[PET-OMat-S (machine-learned potential)] intermetallic ZrNbBi (space group I4/mmm, #139) (remark: without LO-TO splitting): top zone-centre optical mode = 211 cm^-1
[HSE06] Ag2PbGeCl6 (space group R3) (remark: without LO-TO splitting): top zone-centre optical mode = 277 cm^-1
[r2SCAN] aluminum tin oxide (AlSnO3) (space group P-31m, #162) (remark: without LO-TO splitting): top zone-centre optical mode = 769 cm^-1
[PET-OMat-S (machine-learned potential)] AuAg4 (space group I4/m), at 5 GPa (remark: without LO-TO splitting): top zone-centre optical mode = 159 cm^-1
[r2SCAN] potassium tantalate (space group Pm-3m, #221), -2.4% uniaxial strain along [001] (remark: without LO-TO splitting): top zone-centre optical mode = 607 cm^-1 [measured: unstrained KTaO3 (Pm-3m): highest zone-centre phonon = 543 cm⁻¹ (powder, 300 K, infrared reflectivity)]
[PET-OMat-S (machine-learned potential)] Ni7Al (space group I4/mmm), +1.5% biaxial strain in the (100) plane, other dimensions held (remark: without LO-TO splitting): top zone-centre optical mode = 315 cm^-1
[PBEsol] intermetallic Sr2AgZn (space group Amm2, #38) (remark: without LO-TO splitting): top zone-centre optical mode = 143 cm^-1
[HSE06] intermetallic TaVGa (space group Imma, #74), +1% biaxial strain in the (100) plane, other dimensions held (remark: without LO-TO splitting): top zone-centre optical mode = 389 cm^-1
[HSE06] intermetallic MnCoPtNi (space group Pmmm, #47), +1.5% biaxial strain in the (001) plane (remark: without LO-TO splitting): top zone-centre optical mode = 247 cm^-1
[r2SCAN] intermetallic TaRh2Al (space group P4/mmm, #123) (remark: without LO-TO splitting): top zone-centre optical mode = 340 cm^-1
[vdW-DF-cx] YSi2 (space group P6/mmm), +2.4% shear strain between [0001] and [1-100] (remark: without LO-TO splitting): top zone-centre optical mode = 416 cm^-1
[rVV10] AcMgGeBr (space group R-3m, #166), at 1 GPa (remark: without LO-TO splitting): top zone-centre optical mode = 263 cm^-1